We ran DFT (PBEsol) on Ru3Si2 (P-3m1) (remark: without LO-TO splitting) and found that its highest phonon wavenumber at q = 0 (without LO–TO splitting) is 375 1/cm.
When tetragonal AgBiOTe (P4/nmm, No. 129) (+1.5% shear strain between [001] and [110]) is calculated with hybrid DFT (HSE06), the computed minimum direct band gap is 0.967 eV, the strain-induced change in total energy is 0.283 meV per atom and the shear stress σs is 0.328 GPa.
We ran DFT (r2SCAN) on orthorhombic Ba₃Sr₄O₇ (Immm, No. 71) (-3.6% uniaxial strain along [001]) and found that its longest center-to-vertex distance in the Sr coordination polyhedron is 2.695 Å and its average transverse strain is 0.969 %.
We ran hybrid DFT (HSE06) on tetragonal ScTaAu₈ (P4/m, No. 83) and found that its average DOS within approximately ±0.4 eV of the Fermi level is 0.282 states/eV per atom, its polycrystalline shear modulus in the Voigt-Reuss-Hill approximation is 45.33 GPa, its Hill-averaged Young's modulus is 124.2 GPa, its highest Γ-point phonon frequency of the simulation cell is 224.0 1/cm, its Hill-averaged Poisson ratio is 0.370 and its longitudinal wave velocity of the polycrystalline aggregate is 3.573 km s⁻¹.
In experiments on unstrained ErFe2Si2 (I4/mmm), a = 3.882, c = 9.876 Å (293 K, powder diffraction). When tetragonal ErFe₂Si₂ (I4/mmm, No. 139) (+2% biaxial strain in the (001) plane) is calculated with DFT (PBEsol), the lattice constant a is 3.966 Å, the theoretical density is 7.607 g/cm³, the average nearest-neighbor distance is 2.413 Å, the shortest Fe–neighbor distance in the first coordination shell is 2.253 Å and the longest center-to-vertex distance in the Fe coordination polyhedron is 2.253 Å.
When orthorhombic Cu₉SnRh₂ (Immm, No. 71) is calculated with DFT (r2SCAN), the formation energy from the elements is 0.03 eV per atom.
We ran DFT (PBEsol) on orthorhombic BaSrCu₃O₅ (Amm2, No. 38) and found that its cell volume per atom is 13.8 Å³/atom.
When V3AuCu (I4mm) is calculated with DFT (LDA), the formation energy from the elements is -0.05 eV per atom.
We ran DFT (PBEsol) on trigonal Ba₃Fe₂PbO₉ (P3̄m1, No. 164) (remark: not the ground state) and found that its net magnetization is 0.49 μB per atom.
When orthorhombic TiTaRe₂ (Pmmm, No. 47) is calculated with hybrid DFT (HSE06), the softest optical mode frequency at q = 0 (negative if unstable) is 122.9 1/cm.
We ran DFT (r2SCAN) on monoclinic ScInNb₂O₈ (P2, No. 3) and found that its formation energy from the elements is -2.98 eV per atom.
When tetragonal MoNi₂Ga (P4/mmm, No. 123) is calculated with BLYP, the average DOS within approximately ±0.2 eV of the Fermi level is 0.918 states/eV per atom.
We ran DFT (LDA) on tetragonal W₂TiC₃ (I4/mmm, No. 139) (remark: doubtful: it includes the strain energy of another functional's geometry) and found that its formation energy from the elements is -0.30 eV per atom.
We ran DFT (r2SCAN) on orthorhombic VWIrNi (Pmmm, No. 47) and found that its ρ(300 K) is 12.8 μΩ-cm.
We ran TM on cubic Ca₄Ga₆O₁₃ (I4̄3m, No. 217) (on the lattice of Ca4Al6O13) and found that its computed band gap is 3.18 eV.
When hexagonal YSH (P6₃/mmc, No. 194) (+2% biaxial strain in the (11-20) plane, other dimensions held) is calculated with DFT (r2SCAN) (remark: without LO-TO splitting), the highest phonon wavenumber at q = 0 (without LO–TO splitting) is 1167 1/cm.